Computed values

r2SCAN run on monoclinic LiBaBO3 in #14 finished: formation energy = -2.8 eV per atom
r2SCAN run on Rh4ZnSi2 in C2/m, (401) surface finished: surface energy = 1.7 J/m²
the Boltzmann equation for a metal (r2SCAN, scaled by Ziman's formula, with PBEsol's spin-orbit correction) run on orthorhombic YSn2 in #63, spin-orbit: if heavy finished: phonon-limited resistivity at 77 K by Ziman's formula in r2SCAN, with any correction for spin-orbit coupling = 4.38 μΩ cm
Boltzmann equation in r2SCAN+U run on tetragonal Al2MoO6 in #136 finished: share of the lattice thermal conductivity that is tunnelling between modes at 300 K by the Boltzmann equation in r2SCAN+U = 6.00 %, ratio of the best direction's lattice thermal conductivity to the worst's at 300 K by the Boltzmann equation in r2SCAN+U = 1.17, lattice thermal conductivity in its worst direction at 300 K by the Boltzmann equation in r2SCAN+U = 11.45 W/(m K), mean width of the phonons, as a share of their frequency, at 300 K by the Boltzmann equation in r2SCAN+U = 1.90 %, mean lattice thermal conductivity at 300 K by the Boltzmann equation in r2SCAN+U = 12.77 W/(m K)
r2SCAN run on Er2(SO4)3 in Pbcn, (100) surface finished: surface energy = 0.5 J/m²
r2SCAN+rVV10 run on monoclinic Mg2GeSiN4 in #7 finished: bulk modulus = 176 GPa
r2SCAN run on α-pentatantalum trisilicide in #140, (111) facet finished: work function = 4.3 eV
r2SCAN run on 15R-ZnS in R3m finished: formation energy = -1.0 eV per atom [measured: ZnS (F-43m): formation enthalpy = -205.98 kJ/mol (298 K, more stable of two crystalline forms)]
HSE06 run on Sr6CeO8 in Fm-3m finished: calculated band gap = 4.7 eV
r2SCAN run on tetragonal Ti2ON in #123, (110) facet finished: surface energy = 1.2 J/m²
r2SCAN run on HfB2O5 in P21/c finished: lattice thermal conductivity in its best direction at 300 K by the Boltzmann equation in r2SCAN = 15.22 W/(m K)
r2SCAN+rVV10 run on monoclinic Sc2SnTe4 in #12 finished: density = 5.45 g/cm³, energy above competing phases = 31 meV/atom, cohesive energy = 4.21 eV/atom
r2SCAN with independent particles and HSEsol's gap, at long wavelengths run on cubic Cd3ZnTe4 in #215, gap: own, wavelength: 589, thickness: 500 finished: long-wave refractive index by independent particles = 2.72, long-wave birefringence by independent particles = 0.000
HSE06 run on MgHg2CdS4 in I-42m, temperature: 300 finished: lattice thermal conductivity in its best direction at 300 K by the Boltzmann equation in HSE06 = 2.08 W/(m K), mean lattice thermal conductivity with one isotope of each element at 300 K by the Boltzmann equation in HSE06 = 1.89 W/(m K), share of the heat-carrying phonons' scattering that is by four-phonon collisions at 300 K by the Boltzmann equation in HSE06 = 31.8 %, free path beyond which half of the heat is carried at 300 K by the Boltzmann equation in HSE06 = 37.3 nm, lattice thermal conductivity along a at 300 K by the Boltzmann equation in HSE06 = 2.08 W/(m K), lattice thermal conductivity along b at 300 K by the Boltzmann equation in HSE06 = 2.08 W/(m K)
r2SCAN run on monoclinic Li3Ca2SbO6 in #12 finished: electronic permittivity by r2SCAN = 3.22
Boltzmann equation in r2SCAN, with Y's mass set to 167.3 run on orthorhombic ErYAl2O6 in #26, temperature: 300, mass of: Y, mass: 167.3 finished: share of the lattice thermal conductivity that is tunnelling between modes at 300 K by the Boltzmann equation in r2SCAN, with one element's mass changed = 5.33 %, share of the heat-carrying phonons' scattering that is by four-phonon collisions at 300 K by the Boltzmann equation in r2SCAN, with one element's mass changed = 4.4 %, free path beyond which half of the heat is carried at 300 K by the Boltzmann equation in r2SCAN, with one element's mass changed = 94.1 nm, lattice thermal conductivity along a at 300 K by the Boltzmann equation in r2SCAN, with one element's mass changed = 12.07 W/(m K), lattice thermal conductivity along b at 300 K by the Boltzmann equation in r2SCAN, with one element's mass changed = 11.45 W/(m K), lattice thermal conductivity along c at 300 K by the Boltzmann equation in r2SCAN, with one element's mass changed = 9.47 W/(m K)
r2SCAN run on rhombohedral Mn2FeTaO6 in #146, (01-15) facet (remark: may be polar) finished: surface energy = 1.2 J/m²
HSE06 run on trigonal PbGe2I6 in #162, carriers: holes finished: least vertical distance from the holes' band to the next, near its edge, in HSE06 = 0.27 eV, mean hole mass within the layers in HSE06 = 1.047 mₑ
r2SCAN+rVV10 run on tetragonal GdPt3Si in #99 (remark: the magnetic order is undecided) finished: net magnetic moment = 0.0 μB per atom
GW (G0W0@HSE06) run on monoclinic Rh3Ge5 in #14, start: HSE06 finished: calculated band gap = 0.4 eV
HSE06 run on SrGa4Se7 in Pc finished: calculated band gap = 2.6 eV
r2SCAN run on tetragonal Ga2SnTe in #122 finished: calculated least direct gap = 0.25 eV
r2SCAN run on orthorhombic Zn4Sn2O7(O3) in #44 finished: lattice thermal conductivity in its best direction at 300 K by the Boltzmann equation in r2SCAN = 2.69 W/(m K)
optB86b-vdW run on pyrite-type palladium diselenide finished: density = 7.29 g/cm³, energy above competing phases = 37 meV/atom, states at Fermi level = 0.57 per eV per atom [measured: PdSe2 (distorted pyrite-type orthorhombic, Pbca): density = 6.77 g/cm³]
r2SCAN+U+rVV10 run on orthorhombic copper metagermanate finished: volume = 12 Å³ per atom [measured: volume = 11.95 Å³/atom (diffraction)]
AMSET without the carriers' screening of phonons (r2SCAN's bands fitted to HSE06's, with spin-orbit coupling) run on orthorhombic NaP (sodium monophosphide) in #19 finished: share of polar phonons in the pure crystal's scattering of holes at 600 K = 98 %, ratio of the best axis's peak power factor with holes at 600 K by AMSET to the worst axis's at that doping = 2.3, peak power factor with holes at 600 K by AMSET along the best axis = 4.5 μW/(cm K²), conductivity with 10¹⁹ holes per cm³ at 600 K by AMSET = 7 S/cm, mobility with 10¹⁹ holes per cm³ at 600 K by AMSET = 4 cm²/(V s)
the Bethe-Salpeter equation for an X-ray absorption spectrum (on r2SCAN's bands) run on orthorhombic CuAlSnS4 in #74, element: S, site: S2 (remark: at one of S's 2 sites) finished: cross-section at the first peak of the S K edge by the Bethe-Salpeter equation = 0.19 Mb
r2SCAN+rVV10 run on rhombohedral Sb8Te9 in #166 finished: shear modulus = 21 GPa, Young's modulus = 52 GPa
r2SCAN run on cubic PoO2 (polonium(IV) oxide) in #225, (110) facet (remark: perhaps lowered by a distortion) finished: surface energy = 0.6 J/m²
isotropic Eliashberg theory in r2SCAN run on rock-salt lanthanum monosulphide in #225 finished: superconducting temperature by isotropic Eliashberg theory = 0.3 K [measured: superconducting temperature = 0.84 K]
r2SCAN+rVV10 run on hexagonal K3Ta7O19 in #176 finished: formation energy = -2.8 eV per atom
r2SCAN run on monoclinic Ag2CdSiSeS3 in #8 finished: shear modulus = 16 GPa, Young's modulus = 45 GPa